Simulation summary

crystal & space group & system & theory & result & experiment \\
\hline
As$_2$Fe$_4$Zr & No. 136 & - & PBEsol+DMFT at 600 K with a fixed double counting, paramagnetic & paramagnet's gap by DMFT 0.0 eV; mass enhancement by DMFT 2.80; electronic heat capacity coefficient γ by DMFT, per formula unit 111.8 mJ/(mol K²); largest instantaneous local moment along one axis by DMFT 2.12 μB; paramagnet's largest lasting local moment along one axis by DMFT 1.30 μB & - \\
Al$_3$Co$_3$Si$_4$ & No. 229 & - & r2SCAN+DMFT at 600 K with a fixed double counting, paramagnetic & paramagnet's gap by DMFT 0.0 eV; mass enhancement by DMFT 1.09; paramagnet's largest lasting local moment along one axis by DMFT 0.00 μB & - \\
1T-vanadium diselenide & No. 164 & - & PBEsol+DMFT at 600 K with a fixed double counting, paramagnetic & paramagnet's gap by DMFT 0.0 eV; mass enhancement by DMFT 1.62; electronic heat capacity coefficient γ by DMFT, per formula unit 12.3 mJ/(mol K²); largest instantaneous local moment along one axis by DMFT 1.93 μB; paramagnet's largest lasting local moment along one axis by DMFT 0.63 μB & - \\
GaLaNi & No. 62 & double counting: fixed, bands: r2scan, kelvin: 600 & r2SCAN+DMFT at 600 K with a fixed double counting, paramagnetic & paramagnet's gap by DMFT 0.0 eV; mass enhancement by DMFT 1.13; electronic heat capacity coefficient γ by DMFT, per formula unit 5.1 mJ/(mol K²); paramagnet's largest lasting local moment along one axis by DMFT 0.07 μB; largest instantaneous local moment along one axis by DMFT 1.01 μB & - \\
ScNbSi & P4/nmm & - & r2SCAN+DMFT at 600 K with a fixed double counting, paramagnetic & paramagnet's gap by DMFT 0.0 eV; mass enhancement by DMFT 1.03; electronic heat capacity coefficient γ by DMFT, per formula unit 8.5 mJ/(mol K²); largest instantaneous local moment along one axis by DMFT 1.71 μB; paramagnet's largest lasting local moment along one axis by DMFT 0.10 μB & - \\
TiMnFe4 & F-43m & - & PBEsol+DMFT at 600 K with a fixed double counting, paramagnetic & paramagnet's gap by DMFT 0.0 eV; largest instantaneous local moment along one axis by DMFT 3.71 μB; paramagnet's largest lasting local moment along one axis by DMFT 3.55 μB & - \\
Cu$_3$MoSe$_4$ & No. 215 & double counting: fixed, kelvin: 600 & PBEsol+DMFT at 600 K with a fixed double counting, paramagnetic & paramagnet's gap by DMFT 0.0 eV; mass enhancement by DMFT 1.34; electronic heat capacity coefficient γ by DMFT, per formula unit 24.5 mJ/(mol K²); paramagnet's largest lasting local moment along one axis by DMFT 0.60 μB; largest instantaneous local moment along one axis by DMFT 1.84 μB & - \\
GaScTc & No. 74 & - & PBEsol+DMFT at 600 K with a fixed double counting, paramagnetic & paramagnet's gap by DMFT 0.0 eV; mass enhancement by DMFT 1.10; electronic heat capacity coefficient γ by DMFT, per formula unit 5.9 mJ/(mol K²); largest instantaneous local moment along one axis by DMFT 1.71 μB; paramagnet's largest lasting local moment along one axis by DMFT 0.10 μB & - \\
BaCoO$_2$ & No. 152 & u: 8.1, double counting: following, bands: pbesol, kelvin: 600 & PBEsol+DMFT at 600 K with U = 8.1 eV, paramagnetic & paramagnet's gap by DMFT 2.7 eV; paramagnet's largest lasting local moment along one axis by DMFT 2.84 μB; largest instantaneous local moment along one axis by DMFT 2.87 μB & - \\
Ga$_4$Mn & No. 58 & double counting: following, bands: pbesol, kelvin: 600 & PBEsol+DMFT at 600 K, paramagnetic & paramagnet's gap by DMFT 0.0 eV; paramagnet's largest lasting local moment along one axis by DMFT 4.38 μB; largest instantaneous local moment along one axis by DMFT 4.462 μB & Ga4Mn (Im-3m): band gap = 0 eV (a metal, no gap) \\
η-carbide Al$_2$CNiTi$_3$ & - & - & PBEsol+DMFT at 600 K with a fixed double counting, paramagnetic & paramagnet's gap by DMFT 0.0 eV; mass enhancement by DMFT 1.17; electronic heat capacity coefficient γ by DMFT, per formula unit 19.3 mJ/(mol K²); instantaneous local moment by DMFT 1.593 μB; lasting local moment by DMFT 0.14 μB & - \\
As$_2$NbNi$_4$ & No. 136 & - & PBEsol+DMFT at 600 K with a fixed double counting, paramagnetic & paramagnet's gap by DMFT 0.0 eV; mass enhancement by DMFT 1.36; electronic heat capacity coefficient γ by DMFT, per formula unit 17.5 mJ/(mol K²); largest instantaneous local moment along one axis by DMFT 1.77 μB; paramagnet's largest lasting local moment along one axis by DMFT 0.17 μB & - \\
CuAu-I-type MnPd & - & - & r2SCAN+DMFT at 600 K with a fixed double counting, paramagnetic & paramagnet's gap by DMFT 0.0 eV; largest instantaneous local moment along one axis by DMFT 3.99 μB; lasting local moment by DMFT 3.90 μB & - \\
AlMn$_5$ & No. 65 & - & PBEsol+DMFT at 600 K with a fixed double counting, paramagnetic & paramagnet's gap by DMFT 0.0 eV; largest instantaneous local moment along one axis by DMFT 3.34 μB; paramagnet's largest lasting local moment along one axis by DMFT 3.04 μB & - \\
Ag3MoSe4 & P-43m & double counting: fixed, kelvin: 600 & PBEsol+DMFT at 600 K with a fixed double counting, paramagnetic & paramagnet's gap by DMFT 0.0 eV; mass enhancement by DMFT 1.78; electronic heat capacity coefficient γ by DMFT, per formula unit 59.4 mJ/(mol K²); paramagnet's largest lasting local moment along one axis by DMFT 1.00 μB; largest instantaneous local moment along one axis by DMFT 1.95 μB & - \\
GaMn$_2$V & No. 225 & - & r2SCAN+DMFT at 600 K with a fixed double counting, paramagnetic & paramagnet's gap by DMFT 0.0 eV; largest instantaneous local moment along one axis by DMFT 2.39 μB & - \\
Al$_5$Mn$_2$ & No. 194 & - & PBEsol+DMFT at 600 K with a fixed double counting, paramagnetic & paramagnet's gap by DMFT 0.0 eV; largest instantaneous local moment along one axis by DMFT 2.41 μB; paramagnet's largest lasting local moment along one axis by DMFT 1.64 μB & - \\
NbO$_4$Sr$_2$ & No. 139 & u: 3.1, double counting: following, bands: pbesol, kelvin: 600 & PBEsol+DMFT at 600 K with U = 3.1 eV, paramagnetic & paramagnet's gap by DMFT 0.0 eV; mass enhancement by DMFT 1.40; electronic heat capacity coefficient γ by DMFT, per formula unit 13.7 mJ/(mol K²); paramagnet's largest lasting local moment along one axis by DMFT 0.37 μB; largest instantaneous local moment along one axis by DMFT 1.49 μB & - \\
Au$_3$Mn & No. 194 & - & r2SCAN+DMFT at 600 K with a fixed double counting, paramagnetic & paramagnet's gap by DMFT 0.0 eV; largest instantaneous local moment along one axis by DMFT 4.01 μB; paramagnet's largest lasting local moment along one axis by DMFT 3.90 μB & - \\
CsCl-type CoHf & - & - & PBEsol+DMFT at 600 K with a fixed double counting, paramagnetic & paramagnet's gap by DMFT 0.0 eV; mass enhancement by DMFT 1.73; electronic heat capacity coefficient γ by DMFT, per formula unit 8.7 mJ/(mol K²); largest instantaneous local moment along one axis by DMFT 1.49 μB; paramagnet's largest lasting local moment along one axis by DMFT 0.49 μB & - \\
Co$_7$Mn & No. 225 & - & PBEsol+DMFT at 600 K with a fixed double counting, paramagnetic & paramagnet's gap by DMFT 0.0 eV; largest instantaneous local moment along one axis by DMFT 3.17 μB; paramagnet's largest lasting local moment along one axis by DMFT 2.77 μB & - \\
C$_3$Mo$_2$Zr$_2$ & No. 166 & double counting: fixed, bands: r2scan, kelvin: 600 & r2SCAN+DMFT at 600 K with a fixed double counting, paramagnetic & paramagnet's gap by DMFT 0.0 eV; mass enhancement by DMFT 1.09; electronic heat capacity coefficient γ by DMFT, per formula unit 8.4 mJ/(mol K²); paramagnet's largest lasting local moment along one axis by DMFT 0.09 μB; largest instantaneous local moment along one axis by DMFT 1.75 μB & - \\
IrO$_4$Sc & No. 13 & double counting: following, bands: r2scan, kelvin: 600 & r2SCAN+DMFT at 600 K, paramagnetic & paramagnet's gap by DMFT 0.0 eV; instantaneous local moment by DMFT 1.584 μB & - \\
TiNbIr2 & P4/mmm & - & PBEsol+DMFT at 600 K with a fixed double counting, paramagnetic & paramagnet's gap by DMFT 0.0 eV; mass enhancement by DMFT 1.08; electronic heat capacity coefficient γ by DMFT, per formula unit 3.7 mJ/(mol K²); instantaneous local moment by DMFT 1.711 μB; lasting local moment by DMFT 0.04 μB & - \\